First-principles data

[DFT (PBE)] VTiHf2O8 (P-42m): density = 7.678 g/cm³, mean distance to the nearest neighbour = 1.914 Å, lattice constant a = 5.088 Å, lattice constant c = 4.878 Å, mean distance from the V site to its 8 nearest neighbours = 2.200 Å
[DFT-LDA] Pd2ThGe2 (I4/mmm): volume = 18 Å³/atom
[PET-MAD-S 1.6 (machine-learned potential)] Ta2S5 (I4/mmm): volume = 34 Å³/atom
[DFT (PBE)] Zn3Mn (P4/mmm), +1.6% biaxial strain in the (001) plane, other dimensions held: net moment = 0.0 μB/atom
[DFT (PBEsol)] FeGa2Te4 (P-42m), +3% biaxial strain in the (001) plane (remark: not the ground state): calculated band gap = 0.0 eV
[vdW-DF-cx] TaWS4 (P-6m2): density of states within about 0.2 eV of the Fermi level = 0.391 states/eV per atom
[DFT-LDA] Mo2SSeTe2 (P3m1): volume = 21 Å³/atom
[PBE+D4] AlGaAsSb (R3m): calculated smallest direct gap = 0.404 eV
[DFT (PBEsol)] ScGaO3 (C2/m), -2% uniaxial strain along [100]: volume = 12 Å³/atom
[DFT (PBE)] Pb2HfNbO6 (P4/mmm), -2% uniaxial strain along [100]: volume = 14 Å³/atom
[DFT (PBE)] double perovskite WMgSr2O6 (I4/m), at 5 GPa (remark: doubtful): hole mass (harmonic mean over directions) = 1.908 m_e
[DFT (PBEsol)] Si7Ge (P-43m): bulk modulus = 91 GPa
[DFT (PBEsol)] PdMn (P4/mmm) (remark: doubtful: the run may have ended in a false, metastable or unconverged electronic or spin state): density = 9.608 g/cm³, mean distance to the nearest neighbour = 2.671 Å, lattice constant a = 2.773 Å, lattice constant c = 3.626 Å, mean distance from the Pd site to its 12 nearest neighbours = 2.705 Å; vs experimental value: a = 2.877, c = 3.585 Å (diffraction)
[r2SCAN+D4] hexagonal GaP, +1.6% uniaxial strain along [11-20]: mean electron mass = 0.33 m_e; vs experimental value: unstrained GaP (zincblende, F-43m): electron mass = 0.35 m_e (X minimum)
[DFT (PBE)] ZrHfN2 (Pmmn), -2.25% uniaxial strain along [010]: longest distance from Zr to its first shell of neighbours = 2.300 Å, mean transverse strain = 0.427 %
[DFT (PBEsol)] CaCdZn2O4 (Amm2), +1.5% biaxial strain in the (010) plane: hole mass (harmonic mean over directions) = 0.578 m_e, energy relative to the unstrained cell = 3.104 meV/atom, mean in-plane stress, positive in tension = 2.457 GPa
[DFT (PBE)] rock-salt NaBr (Fm-3m) (remark: without LO-TO splitting): top optical phonon = 126 cm-1; vs experimental value: NaBr (Fm-3m): highest zone-centre phonon = 135 cm⁻¹ (film, far-infrared transmission)
[EAM (force field)] AuCu2Ag (P3m1), -1.2% biaxial strain in the (10-10) plane: energy relative to the unstrained cell = 1.985 meV/atom, mean in-plane stress, positive in tension = -1.812 GPa
[DFT-LDA] W2Sr3O9 (R-3c): energy of formation = -3.0 eV/atom
[DFT (PBE)] Ta2HfC3 (P-3m1): density of states within about 0.2 eV of the Fermi level = 0.279 states/eV per atom
[DFT (PBEsol)] PbCdPtFe (P4mm), on the lattice of FeNiCdPb: mean distance to the nearest neighbour = 2.730 Å, mean distance from the Pt site to its 14 nearest neighbours = 2.973 Å
[hybrid DFT (HSE06)] CuAlS2 (P63/mmc), on the lattice of CuGaS2: calculated smallest direct gap = 2.751 eV; vs experimental value: unstrained CuAlS2 (chalcopyrite, I-42d): band gap = 3.35 eV
[DFT (PBEsol)] IrNi3GeSi3 (Pm): energy of formation = -0.5 eV/atom
[DFT (PBE)] NbAl (P4/mmm): volume = 17 Å³/atom
[DFT-LDA] ScGaLu2O6 (P-6m2), +4.5% shear strain between [11-20] and [1-100]: mean electron mass = 0.84 m_e
[DFT (r2SCAN)] rutile-type RuO2 (remark: without LO-TO splitting): top optical phonon = 712 cm-1; vs experimental value: highest zone-centre phonon = 716 cm⁻¹ (rutile, single crystal, B2g, highest of Raman-active modes only, Raman scattering)
[DFT (PBEsol)] NiCoSi4 (C2/m): lattice constant a = 12.51 Å, lattice constant b = 3.770 Å, lattice constant c = 6.535 Å, density = 5.035 g/cm³, mean distance to the nearest neighbour = 2.293 Å, β of the conventional cell = 100.1 °
[DFT (r2SCAN)] Sr2NiMoO6 (I4/m), +3% uniaxial strain along [100], other dimensions held: net moment = 0.2 μB/atom
[PBE+U] Li2Cr6AgO12 (P-3): lattice constant a = 9.081 Å, lattice constant c = 2.963 Å
[DFT (r2SCAN)] VMo2NbS8 (P-6m2): density of states within about 0.4 eV of the Fermi level = 0.198 states/eV per atom, spin polarisation near the Fermi level = -31.09 %, largest spin moment on one atom = 0.987 μB
[DFT (r2SCAN)] Zn2SnMgO4 (P3m1): calculated smallest direct gap = 0.793 eV
[DFT (PBE)] AlW2N (P63/mmc), -1% biaxial strain in the (11-20) plane: density of states within about 0.2 eV of the Fermi level = 0.532 states/eV per atom, energy relative to the unstrained cell = 3.592 meV/atom, mean in-plane stress, positive in tension = -3.504 GPa